{"compound": "triclinic RhTa13O34", "space_group": "No. 1", "method": "r2SCAN+rVV10", "B0 [GPa]": 164}
{"compound": "triclinic Ag2ZrV5Te8", "space_group": "No. 2", "method": "DFT (r2SCAN)", "highest magnetic moment on any atom [μ_B]": 2.55, "volume magnetization μ0M [T]": 0.00, "energy gain of the FM state over the most stable alternative spin configuration [meV per magnetic atom]": -94}
{"compound": "GaAlO3", "space_group": "R-3", "system": "temperature: 300, bands: hse06, carriers: electrons, doping: 19", "method": "phonons at Γ and the response to a field (r2SCAN)", "εs (AMSET input)": 11.9, "polar phonon effective energy ħω_eff [meV]": 86}
{"compound": "Cd2ZnGaSi2As5S", "space_group": "P1", "system": "(1-10) surface", "method": "DFT (r2SCAN)", "surface energy per unit area [J/m2]": 0.55}
{"compound": "PdSi64", "space_group": "P-43m", "method": "DFT (r2SCAN)", "B0 [GPa]": 97}
{"compound": "orthorhombic TaReB", "space_group": "No. 51", "system": "(102) surface", "method": "DFT (r2SCAN)", "electron work function [eV]": 4.62}
{"compound": "trigonal Sc2Ge2Se5", "space_group": "No. 164", "method": "Meep, on r2SCAN+rVV10 with the gap of HSE06", "ER of the wire-grid polarizer (WGP) at 365 nm [dB]": 41.4, "transmission of the wire grid at 365 nm [%]": 64}
{"compound": "Sb4O4BrF3", "space_group": "P21/m", "method": "r2SCAN+rVV10", "density [g cm⁻³]": 5.18, "formation energy ΔEcp relative to the most competing phases [meV/atom]": 15, "cohesive energy (E_coh) [eV per atom]": 3.96}
{"compound": "hexagonal DyHS", "space_group": "No. 187", "method": "an independent-particle absorption spectrum (r2SCAN+rVV10, shifted to HSE06's gap)", "remark": "4f levels left out", "computed absorption onset offset E_onset − Eg [eV]": 0.63, "optical anisotropy Δn (589 nm)": 0.060, "RI at 589 nm": 2.76}
{"compound": "orthorhombic La2(SeO3)3", "space_group": "No. 62", "method": "hybrid DFT (HSE06)", "computed direct gap Eg^dir [eV]": 5.11}
{"compound": "tetragonal MgCd2As2", "space_group": "No. 142", "method": "DFT (r2SCAN)", "atomic volume [Å³/atom]": 25.1}
{"compound": "orthorhombic MoMn3B4", "space_group": "No. 36", "method": "DFT (r2SCAN)", "net magnetization [μB/atom]": 0.91}
{"compound": "MgSnSb2", "space_group": "I-42d", "method": "hybrid DFT (HSE06)", "computed direct gap Eg^dir [eV]": 1.03}
{"compound": "Na4CdP2", "space_group": "C2", "method": "G0W0 with spin-orbit coupling", "computed energy gap [eV]": 1.48}
{"compound": "triclinic GaSnVO5", "space_group": "No. 2", "method": "r2SCAN+U", "G-modulus [GPa]": 56, "Young modulus [GPa]": 146}
{"compound": "trigonal KCu3S2", "space_group": "No. 164", "expt.": "KCu3S2 (C2/m): band gap = 1.46 eV (powder, UV-vis absorption)", "method": "hybrid DFT (HSE06)", "computed direct gap Eg^dir [eV]": 2.58}
{"compound": "DyAlO3 perovskite", "expt.": "formation enthalpy = -1794.6 kJ/mol (perovskite, 298 K)", "method": "DFT (r2SCAN)", "ΔHf [eV per atom]": -3.67}
{"compound": "monoclinic CdZnSb4", "space_group": "No. 14", "method": "r2SCAN+rVV10", "lattice thermal conductivity along the a axis at room temperature from the Boltzmann transport equation with r2SCAN [W/mK]": 3.64, "phonon thermal conductivity along b at room temperature from r²SCAN Boltzmann transport calculations [W/mK]": 3.69, "κph ∥ c (300 K, BTE, r2SCAN) [W/mK]": 5.07, "MFP below which phonons contribute 50% of κ_lat at room temperature (r²SCAN, BTE) [nm]": 155.8, "r2SCAN-BTE orientationally averaged lattice thermal conductivity at room temperature in the isotopically pure limit [W/mK]": 4.14, "proportion of heat-carrying phonon scattering due to four-phonon interactions in an r2SCAN BTE calculation at room temperature [%]": 12.1}
{"compound": "BaSrErTaO6", "space_group": "Cm", "method": "r2SCAN+rVV10", "density [g cm⁻³]": 7.76, "formation energy ΔEcp relative to the most competing phases [meV/atom]": 13}
{"compound": "AlGeTe", "space_group": "R-3m", "system": "(0001) surface", "method": "r2SCAN+rVV10", "surface energy per unit area [J/m2]": 0.12}
{"compound": "tetragonal Cu3BeTe4", "space_group": "No. 121", "system": "spin-orbit: if heavy", "method": "the Boltzmann equation for a metal (r2SCAN, scaled by Ziman's formula, with PBEsol's spin-orbit correction)", "phonon-limited resistivity at 77 K from the Ziman formula (r2SCAN, including any spin-orbit correction) [uOhm cm]": 7.38}
{"compound": "triclinic TlBaLaSi3O9", "space_group": "No. 2", "method": "Boltzmann equation in the hybrid HSE06", "coherence fraction κC/κL at room temperature (HSE06, BTE) [%]": 27.58, "ratio of κL along the most conductive direction to that along the least conductive at room temperature (Boltzmann transport, HSE06)": 1.62, "LTC in the most thermally resistive direction at room temperature from the phonon Boltzmann equation at the HSE06 level [W/mK]": 0.71, "average frequency-normalised phonon broadening at room temperature at the HSE06 level [%]": 3.2, "HSE06-BTE ⟨κl⟩ at room temperature [W/mK]": 0.96}
{"compound": "rhombohedral BeSiO3", "space_group": "No. 167", "method": "DFT (r2SCAN)", "G-modulus [GPa]": 206, "Young modulus [GPa]": 502}
{"compound": "monoclinic Ag3In8Ga", "space_group": "No. 5", "system": "(001) surface", "method": "DFT (PBEsol)", "surface energy per unit area [J/m2]": 0.68}
{"compound": "tetragonal TlCuO", "space_group": "No. 119", "system": "temperature: 900, bands: hse06, carriers: electrons, doping: 19", "method": "phonons at Γ and the response to a field (r2SCAN+U)", "εs (AMSET input)": 13.5, "polar phonon effective energy ħω_eff [meV]": 22}
{"compound": "tetragonal Ta13Nb2", "space_group": "No. 136", "system": "(201) surface", "method": "DFT (PBEsol)", "surface energy per unit area [J/m2]": 2.83}
{"compound": "orthorhombic ScHf2IrPt2SnBiSb", "space_group": "No. 44", "method": "DFT (r2SCAN)", "B0 [GPa]": 139}
{"compound": "monoclinic Se5S", "space_group": "No. 5", "method": "r2SCAN+rVV10", "atomic volume [Å³/atom]": 26.5}
{"compound": "Au2InSb", "space_group": "Pm", "method": "DFT (r2SCAN)", "ΔHf [eV per atom]": -0.12}
{"compound": "monoclinic MoO3", "space_group": "No. 12", "expt.": "MoO3 (Pnma): formation enthalpy = -180 kcal/mol, or -1.95 eV/atom", "method": "r2SCAN+rVV10", "ΔHf [eV per atom]": -2.02}
{"compound": "monoclinic Na6Cu3MnTi2O12", "space_group": "No. 12", "method": "r2SCAN+U", "ΔHf [eV per atom]": -2.00}
{"compound": "monoclinic Na6Cu3Ti2GeO12", "space_group": "No. 12", "method": "HSE06, on the structure from r2SCAN+U, of the electrons alone, at long wavelengths", "RI": 1.967, "birefringence": 0.402}